OFR2 run on tetragonal Ti5Te4 (space group I4/m) (remark: doubtful: it includes the strain energy of another functional's geometry) finished: ΔHf = -0.74 eV atom⁻¹
HSE06 run on stannite MgCu2SnS4, Ag_{Cu} defect, with 25% silver finished: a-axis length = 5.599 Å, length of lattice vector c = 11.04 Å, average nearest-neighbor distance at the 4-coordinate dopant site = 2.526 Å, ΔV/V (per-atom volumes) = 3.503 %
PBEsol run on tetragonal Hg2SeTe (110) (space group I-42d), t_film = 4.5 Å finished: ionisation energy = 5.17 eV
PBEsol run on VFe5S8 (space group Pm) finished: ΔHf = -0.59 eV atom⁻¹
PBEsol run on tetragonal TiNi2Si2 (space group P4/nmm) finished: ΔHf = -0.70 eV atom⁻¹
r2SCAN run on orthorhombic CdHg3Zn4Te8 (space group Pmm2), In_{Hg} defect (site 2 of 2), 1 in every 6 substituted finished: substitutional energy = 0.22 eV
PBEsol run on cubic Pd2ZnIn (110) (space group Fm-3m), t_film = 4.4 Å finished: density of states N(E) averaged over approximately EF ± 0.2 eV = 0.454 states/eV per atom
SG4 run on triclinic La6IrP2Se3 (space group P-1), Te_{Se} defect (site 2 of 2), 1 in every 9 substituted finished: density of states N(E) averaged over approximately EF ± 0.4 eV = 0.502 states/eV per atom
r2SCAN run on A15 Nb3Bi, Sb_{Bi} defect, 1 in every 8 substituted finished: substitutional energy = -1.28 eV
rVV10 run on tetragonal YMn2B2 (100) (space group I4/mmm), t_film = 6.9 Å finished: net magnetization = 0.66 μ_B/atom
AM05 run on monoclinic Pd4CuSn (010) (space group C2/m), t_film = 4.3 Å (remark: doubtful) finished: density of states N(E) averaged over approximately EF ± 0.2 eV = 0.593 states/eV per atom
PBEsol run on rock-salt ScAs (space group Fm-3m), (001) surface, 10.8 Å film finished: surface formation energy = 0.79 J/m2
r2SCAN run on orthorhombic Ir4Ag2Rh (space group Cmcm) finished: density of states N(E) averaged over approximately EF ± 0.4 eV = 1.000 states/eV per atom, excess enthalpy over a mechanical mixture of I4/mmm Ir4Rh3 and I4/mmm Ir4Ag3 = 120.4 meV per atom
r2SCAN run on orthorhombic Mg2GeO4 (space group Imma), Bi_{Ge} defect, with 25% bismuth finished: calculated maximum gap around the Fermi energy = 1.488 eV, calculated energy gap between occupied and unoccupied states = 0.000 eV; vs experiment: Mg2GeO4 (spinel, Fd-3m): optical gap = 5.1 eV (film, spectroscopic ellipsometry)
LDA run on cubic ZrIrPdAl (110) (space group F-43m), t_film = 6.7 Å finished: density of states N(E) averaged over approximately EF ± 0.2 eV = 0.589 states/eV per atom
HSE06@PBE run on tetragonal KMgBi (space group P4/nmm), Ar_{i}^{0} defect, 24-atom simulation cell finished: calculated maximum gap around the Fermi energy = 1.051 eV, calculated energy gap between occupied and unoccupied states = 1.051 eV; vs experiment: undoped KMgBi (P4/nmm): band gap = 0.02 eV (single crystal, 5.2 K, scanning tunnelling spectroscopy)
MACE-MPA-0 (machine-learned potential) run on tetragonal ThAsS (space group P4/nmm) finished: ΔHf = -1.55 eV atom⁻¹
HSE06 run on tetragonal CaIn6Ga (space group P4/mmm), v_{In}^{0} defect (site 1 of 2), 32-atom simulation cell finished: density of states N(E) averaged over approximately EF ± 0.4 eV = 0.410 states/eV per atom
TM run on Ti6Pt7Al16 (space group Fm-3m), Co substituting for Pt (site 1 of 2), 1 in 7 finished: density of states N(E) averaged over approximately EF ± 0.4 eV = 0.365 states/eV per atom
MACE-MPA-0 (machine-learned potential) run on monoclinic BiIn3Te6 (space group P2_1/m) (remark: doubtful: it includes the strain energy of another functional's geometry) finished: ΔHf = -0.25 eV atom⁻¹
mBEEF run on monteponite (CdO) finished: density of states N(E) averaged over approximately EF ± 0.4 eV = 0.134 states/eV per atom
r2SCAN+rVV10 run on Ca2MnBiO6 (space group C2/m), (010) surface, 11.1 Å film (remark: not the ground state) finished: surface formation energy = 1.04 J/m2
r2SCAN run on trigonal Sc3In3Al2N8 (space group P3m1), v_{Sc}^{0} defect, 32-atom simulation cell finished: calculated maximum gap around the Fermi energy = 0.558 eV, calculated energy gap between occupied and unoccupied states = 0.558 eV
r2SCAN run on monoclinic BaTiS4 (001) (space group C2/c), t_film = 5.6 Å finished: surface formation energy = 0.23 J/m2